Calculated properties

Compound & Space group & System & Method & Result & lab value \\
\hline
WCrO$_6$ & Pmma, #51 & - & DFT (PBE) & volume 15 Å³ per atom & - \\
CdGa$_2$SiO$_6$ & P$\bar{3}$m1, #164 & - & PBE+D3(BJ) & volume 12 Å³ per atom & - \\
HfSSe & P$\bar{3}$m1, #164 & - & rev-vdW-DF2 & bulk modulus 36 GPa & - \\
galena (PbS) & Fm-3m & - & MACE-MPA-0 (machine-learned potential) & longitudinal speed of sound in a polycrystal 3.388 km/s; transverse speed of sound in a polycrystal 1.861 km/s; elastic Debye temperature 205.2 K & longitudinal speed of sound 4080 m/s (cubic, 298 K), transverse speed of sound 1910 m/s (NaCl type), Debye temperature 225 K (cubic NaCl, calorimetric, 3-D Debye fit to heat capacity, 50 K to room temperature) \\
Ge3Si & P-4m2 & +2% uniaxial strain along [001], other dimensions held & GFN1-xTB (tight binding) & energy relative to the unstrained cell 3.115 meV/atom; uniaxial stress, positive in tension 2.082 GPa & - \\
HfZr2TiSi4 & Pm & +1% biaxial strain in the (001) plane & PET-OMat-S (machine-learned potential) & energy relative to the unstrained cell 2.680 meV/atom; mean in-plane stress, positive in tension 2.510 GPa & - \\
tetragonal perovskite PTO & - & at 16 GPa & DFT-LDA & hole mass (harmonic mean over directions) 0.381 m_e & - \\
TiW & Cmmm, #65 & +3% uniaxial strain along [010] & DFT (PBE) & density of states within about 0.2 eV of the Fermi level 1.365 states/eV per atom; mean Fermi velocity 3.998 10⁵ m/s; uniaxial stress, positive in tension 5.735 GPa & - \\
HfSnSi$_2$O$_8$ & I$\bar{4}$m2, #119 & - & SevenNet-l3i5 (machine-learned potential) & lowest optical phonon at the zone centre (negative if imaginary) 132.6 cm⁻¹ & - \\
In$_3$AlP$_4$ & P$\bar{4}$3m, #215 & +2.4% biaxial strain in the (001) plane & WC & computed smallest direct gap 0.925 eV & In3AlP4 (alloy, P63mc): band gap 2.05 eV (nanostructure, 300 K, cathodoluminescence) \\
In2GaP2As & P3m1 & - & PBE+D3(BJ) & volume 25 Å³ per atom & - \\
Fe$_2$SSe & C222, #21 & - & DFT (PBE) & density of states within about 0.4 eV of the Fermi level 1.206 states/eV per atom; largest spin moment on one atom 2.627 μB & - \\
SrCaZr$_2$O$_6$ & Fm$\bar{3}$m, #225 & - & HSE06 hybrid DFT & computed smallest direct gap 4.874 eV & - \\
Cd$_2$AsCl & R3m, #160 & +1.6% biaxial strain in the (0001) plane & DFT (PBEsol) & volume 29 Å³ per atom & - \\
CoAl$_2$O$_4$ (cobalt aluminate) & Fd$\bar{3}$m, #227 & - & rigid-ion Morse (force field) & volume 9 Å³ per atom & - \\
Pb$_2$TiSnO$_6$ & Pmm2, #25 & - & MACE-MPA-0 (machine-learned potential) & lowest optical phonon at the zone centre (negative if imaginary) -40.94 cm⁻¹ & - \\